Calculated properties

formula  space group  system  measured  functional  remark  result
Si4CGe3  Amm2  -  -  HSE06  -  formation energy per atom 0.27 eV atom⁻¹
Y3ScP4  Pm-3m  -  -  PBEsol  -  formation energy per atom -1.62 eV atom⁻¹
CdZn3SeTe3  Pmm2  -  -  B1WC  -  calculated bandgap 1.79 eV
IrGa  P63/mmc  -  -  WC  -  lowest optical-branch frequency at the BZ center (negative for an imaginary mode) 109.2 1/cm
CaHfAu2  P4/mmm  -  -  r²SCAN  -  formation energy per atom -0.63 eV atom⁻¹
SrBaNI  P-6m2  -  -  PBEsol  -  orientationally averaged refractive index in the long-wavelength limit 2.455
NbAl  Fd-3m  -  -  vdW-DF2  -  near-Fermi-level density of states (DOS, window half-width ≈ 0.2 eV) 0.769 states/eV per atom; mean magnitude of the group velocity on the Fermi surface 3.875 10⁵ m/s
Ti4C2SiSn  P-6m2  -  -  PBEsol  -  formation energy per atom -0.85 eV atom⁻¹
Na2VI3F  Immm  -  -  HSE06  -  atomic volume 28.9 Å3/atom
KInC2O6  R-3  +0.8% biaxial strain in the (0001) plane  -  HSE06  -  atomic volume 13.4 Å3/atom
NaCdIrH6  F-43m  -  -  LDA  -  lowest optical-branch frequency at the BZ center (negative for an imaginary mode) 74.50 1/cm
ZrPd2  Fmmm  -  -  HISS  -  atomic volume 17.1 Å3/atom
AuNbF6  Fm-3m  -  -  PBEsol  without LO-TO splitting  ω_max(Γ) 659 1/cm
CaIrN  P4_2/mmc  -  -  SCAN+rVV10  -  near-Fermi-level density of states (DOS, window half-width ≈ 0.2 eV) 0.381 states/eV per atom
CaFe2Si2  I4/mmm  uniaxial strain ∥ [100]: +2%, transverse dimensions constant  -  SCAN+rVV10  -  magnetization M 0.79 μ_B/atom
BaSbO3  R-3  (11-20) in-plane biaxial strain of -2.25%, no out-of-plane cell relaxation  unstrained BaSbO3 (breathing-distorted cubic perovskite, Fm-3m): smallest direct gap = 2.54 eV (powder, 300 K, diffuse reflectance spectroscopy)  evGW@r2SCAN  -  calculated bandgap 1.89 eV
Ti3Cu2  I4/mmm  -  -  PET-OMat-S (machine-learned potential)  without LO-TO splitting  ω_max(Γ) 294 1/cm
Li3AgCl4  I-42m  -  -  HSE06  -  formation energy per atom -1.63 eV atom⁻¹
In2Al2N3P  Cm  -  -  PET-OMat-S+D3(BJ) (machine-learned potential)  -  lowest optical-branch frequency at the BZ center (negative for an imaginary mode) 83.67 1/cm
Sr2AlO3H  I4mm  +3% biaxial strain parallel to (110)  -  r2SCAN+rVV10  -  atomic volume 13.5 Å3/atom
La3Y3InGa2Ge3  C2  -  -  HISS  -  calculated bandgap 0.00 eV
TiRuFeAl  I-4m2  -  -  PBEsol  -  near-Fermi-level density of states (DOS, window half-width ≈ 0.4 eV) 0.939 states/eV per atom; spin polarization around the Fermi energy -42.92 %; maximum site-projected spin moment 0.802 μ_B
Bi12SnO20  I23  -3.6% uniaxial strain along [111], other dimensions held  -  PBEsol  -  calculated minimum direct energy gap 2.595 eV
Mo4W5  P-3m1  -  -  CHGNet 0.3.0 (machine-learned potential)  -  lowest optical-branch frequency at the BZ center (negative for an imaginary mode) 61.02 1/cm